First-principles data

Experiment gives unstrained ZnO (hexagonal, P63mc) an electron mass of 0.27 m_e (300 K). When BCT-zinc(II) oxide (under biaxial strain of +3% in the (001) plane, other dimensions fixed) is calculated with r²SCAN, the electron effective mass m* is 0.19 m0. When ordered Sc0.5Al0.5N (P3m1, trigonal) is calculated with GGA-PBEsol, the Hill shear modulus is 64.04 GPa, the modulus of elasticity (Hill average) is 170.2 GPa, the C11 is 269.9 GPa, the C12 is 120.2 GPa and the C13 is 132.0 GPa. When rutile SnO2 (P42/mnm) (+2.25% shear strain between [100] and [001]) is calculated with rigid-ion Morse (force field), the total energy per atom referenced to zero strain is 2.371 meV/atom and the shear component of the stress tensor is 2.820 GPa. We ran r²SCAN on Cd2ZnSe3 (Imm2) and found that its ρ is 5.475 g cm⁻³, its nearest-neighbor distance averaged over all atoms is 2.522 angstrom, its cell length a is 4.203 angstrom, its b lattice parameter is 12.67 angstrom, its c is 6.003 angstrom and its Se-site bond length averaged over the 4 nearest neighbours is 2.590 angstrom. When ordered Mg0.75Cd0.25F2 (Cmcm, orthorhombic) is calculated with GGA-PBEsol, the ρ is 3.894 g cm⁻³, the nearest-neighbor distance averaged over all atoms is 2.006 angstrom, the cell length a is 6.358 angstrom, the b lattice parameter is 13.53 angstrom and the c is 6.687 angstrom. We ran SCAN on Nb3WO8 (Cmmm, orthorhombic) (under biaxial strain of +1.5% in the (100) plane, other dimensions fixed) and found that its DOS near E_F (about ±0.4 eV) is 0.412 states/eV per atom. In experiments on B6O (R-3m), the volume is 7.37 Å³/atom (diffraction). We ran MACE-MPA-0 (machine-learned potential) on B6O (R-3m) and found that its average volume per atom is 7.2 Å³ per atom. When a sheet of CoNiO4 (-1% uniaxial strain along a shortest lattice vector) is calculated with GGA-PBEsol, the in-plane strain perpendicular to the loading direction is 0.268 %.